[vdW-DF2] tetragonal rutile VO2, (100) surface, d_slab = 6.8 Å: average DOS within approximately ±0.2 eV of the Fermi level = 0.381 states/eV per atom, spin polarization ratio near the Fermi energy = 97.11 %, largest single-site spin moment (m_max) = 1.475 Bohr magnetons
[DFT-PBE] Ta3SeS5, sheet (remark: doubtful: the cell and its end members may not have kept one structure): mixing energy relative to isostructural TaS2 and TaSe2 sheets = -1.310 meV atom⁻¹
[DFT-PBEsol] NbP (I41md), (110) surface, 12.9 Å film: vacuum work function = 3.98 eV
[DFT-r2SCAN] double perovskite Cs2AgInF6 (Fm-3m, No. 225): cell volume per atom = 18.6 Å³ per atom
[DFT-r2SCAN] orthorhombic CaTiO3: calculated min. direct gap = 2.880 eV; vs lab value: smallest direct gap 3.5 eV (orthorhombic perovskite, Gamma-Gamma, approximate)
[DFT-PBEsol] Ga2AlN2As (P3m1), neutral Al-on-Ga antisite (4-fold site), 24-atom cell, from the pure elements: energy of formation = -0.71 eV
[DFT (LDA)] ordered Sc0.5In0.5N (P4/mmm, No. 123), (110) surface, d_slab = 4.6 Å: valence band maximum below the vacuum level = 4.16 eV
[r²SCAN+D3(BJ)] LaOI (P4/nmm, No. 129): bulk modulus B = 31 GPa
[revPBE] CdZnSSe (P3m1), (11-20) surface, 8.2 Å film: calculated bandgap energy = 1.99 eV; vs lab value: Cd0.5Zn0.5S0.5Se0.5 (wurtzite, P63mc): band gap 2.45 eV (film, 300 K, optical transmission)
[DFT-PBEsol] TaCo2Al (P4/mmm, No. 123), (110) surface, d_slab = 5.9 Å: average DOS within approximately ±0.2 eV of the Fermi level = 0.770 states/eV per atom
[DFT (LDA)] NiCu6 (C2/m, No. 12), (100) surface, d_slab = 8.3 Å: vacuum work function = 4.97 eV
[DFT-PBEsol] Ba2TiMnSb4 (I-4m2, No. 119) (remark: doubtful): calculated bandgap energy = 0.00 eV
[DFT-PBEsol] PdSbSe (P213): cell volume per atom = 21.0 Å³ per atom; vs lab value: volume 21.08 Å³/atom (diffraction)
[DFT-r2SCAN] CrSiTe3, Fe-on-Cr substitution (Fe_Cr) in a sheet, 1-in-6 replacement: valence band maximum below the vacuum level = 5.22 eV
[PET-OMat-S (machine-learned potential)] ordered Sc0.8In0.2N (C2/m, No. 12), neutral Sc-site vacancy (V_Sc) (site 1 of 2), 30-atom supercell, elemental reference states: energy of formation = 8.84 eV
[DFT-PBE] Cu2WP2Cl2, Nb substituting for W in a sheet, 1 in 4 (remark: doubtful: it includes the strain energy of another functional's geometry): substitution energy = -1.06 eV
[SevenNet-0 (machine-learned potential)] Ge5Si (P3m1, No. 156), neutral Ge-on-Si antisite (Ge_Si), germanium-rich, 24 atoms/cell: energy of formation = -0.02 eV
[DFT-PBEsol] NbAl3, (100) film, about 8 Å thick, with Ni for the outermost Al: vacuum work function = 4.44 eV
[revPBE] B20 CoSi (P213, No. 198), (001) surface, d_slab = 11.1 Å: vacuum work function = 4.40 eV; vs lab value: CoSi (P213): work function 4.87 eV (polycrystal)
[DFT-PBE] ordered Zr0.5Ti0.5Si2 (Amm2, No. 38), (010) surface, d_slab = 7.2 Å: vacuum work function = 4.37 eV
[PET-OMat-S (machine-learned potential)] Al3PAs2 (P3m1, No. 156), neutral P-site vacancy (V_P), 24-atom supercell, elemental reference states: energy of formation = 3.87 eV
[SCC-DFTB+LJ (tight binding)] rhombohedral graphite (C), neutral interstitial C (C_i), 32-atom supercell: calculated widest gap in the density of states around EF = 0.886 eV, calculated occupied-unoccupied gap = 0.000 eV; vs lab value: undoped C (diamond, Fd-3m): band gap 5.4 eV (298 K)
[SevenNet-l3i5 (machine-learned potential)] ordered Sc0.5Ga0.5N (P4/mmm, No. 123): cell volume per atom = 10.8 Å³ per atom
[r²SCAN+rVV10] K2Se3 (Cmc21, No. 36), (110) surface, d_slab = 17.9 Å (remark: doubtful: it includes the strain energy of another functional's geometry): γ_surf = 0.29 J/m²